Simulation summary

crystal & symmetry & system & measured & functional & remark & result \\
\hline
TiVO3 & R3c & - & - & hybrid DFT (HSE06) & - & largest atomic moment 2.00 μB; magnetisation 0.00 T; lead of parallel spins over the best other order -64 meV per magnetic atom \\
monoclinic YAsO₃ & P2₁/m & - & - & DFT (r2SCAN) & - & density 5.60 g/cm³; energy above competing phases 88 meV/atom; cohesive energy 5.68 eV/atom \\
orthorhombic SrCuScTe₃ & Cmcm & - & - & DFT (r2SCAN) & - & net magnetic moment 0.0 μB per atom \\
monoclinic Pb₂TeO₅ & C2/c & - & - & DFT (r2SCAN) & - & formation energy -1.3 eV per atom \\
rhombohedral BaSr₄O₅ & R3̄m & - & - & r2SCAN+U & - & density 5.25 g/cm³; energy above competing phases 14 meV/atom \\
orthorhombic ScFe₂SiC(102) & Cmcm & - & - & DFT (r2SCAN) & - & work function 4.3 eV \\
cubic potassium metatantalate & Pm3̄m & start: r²SCAN & smallest direct gap 4.15 eV (295 K, spectroscopic ellipsometry) & G0W0@r2SCAN & - & least direct gap by G0W0 from r2SCAN 4.60 eV; excess of the least direct gap over the band gap by G0W0 from r2SCAN 0.71 eV \\
rhombohedral Bi₃SbTe₆ & R3̄m & N interstitial & - & the study of a defect (r2SCAN+rVV10, against HSE06's band edges) & - & defect's formation energy in mid-gap, under the growth that favours it 3.41 eV; interstitial's formation energy in mid-gap, from its element 2.38 eV \\
triclinic Ba₂(C₃O₃N₃)(OCN) & P1̄ & - & - & hybrid DFT (HSE06) & - & calculated band gap 6.0 eV \\
orthorhombic AgCu₂AsS₄ & Pmn2₁ & - & - & DFT (r2SCAN) & - & net magnetic moment 0.0 μB per atom \\
monoclinic CaBiO₃ & P2₁/c & - & - & r2SCAN+rVV10 & - & formation energy -2.1 eV per atom \\
Ca2Si2AsP3 & C2 & - & - & hybrid DFT (HSE06) & - & formation energy -0.7 eV per atom \\
tetragonal BeGeP₂ & I4̄2d & - & - & a fit to the RPA's screening (on r2SCAN's bands) & - & inverse range of the screening 1.27 Å⁻¹ \\
cubic KPd₃O₄ & Pm3̄n & - & - & DFT (r2SCAN) & - & density 7.26 g/cm³; energy above competing phases 72 meV/atom; cohesive energy 3.82 eV/atom; states at Fermi level 0.64 per eV per atom \\
hexagonal LiPd₆Pb & P6₃/mmc & - & - & DFT (r2SCAN) & - & bulk modulus 138 GPa \\
monoclinic BaGa₂As₂ & P2₁/c & neutral Ga-site vacancy & - & r2SCAN+rVV10 & - & change of the net moment by a vacancy 0.00 μB \\
tetragonal In₂BiAs(102) & I4̄2d & - & - & the study of adsorption in HSE06+D4 (starting from r2SCAN's structures) & at this coverage & adsorption energy of H by HSE06+D4 0.55 eV \\
Co15B16As & Cm & (100) surface & - & DFT (r2SCAN) & - & surface energy 1.7 J/m² \\
C15 LaNi₂(100) & Fd3̄m & - & - & the study of adsorption in HSE06+D4 (starting from r2SCAN's structures) & - & adsorption energy of COOH by HSE06+D4 -2.92 eV; adsorption energy of COOH less that of HCOO by HSE06+D4 0.66 eV; adsorption energy of HCOO by HSE06+D4 -3.58 eV \\
VBe16Sn7Ge8As32 & P-4 & - & - & r2SCANh & - & volume 21 Å³ per atom \\
Zr3Cu2Zn & Fd-3m & - & - & DFT (r2SCAN) & - & formation energy -0.2 eV per atom \\
monoclinic Co₅Ni₂ & C2/m & - & - & DFT (r2SCAN) & - & bulk modulus 221 GPa \\
tetragonal ScCoPO & P4/nmm & - & - & DFT (r2SCAN) & - & shear modulus 52 GPa; Young's modulus 137 GPa \\
tetragonal LaCoSi₃ & I4mm & - & - & r2SCAN+rVV10 & - & shear modulus 78 GPa; Young's modulus 193 GPa \\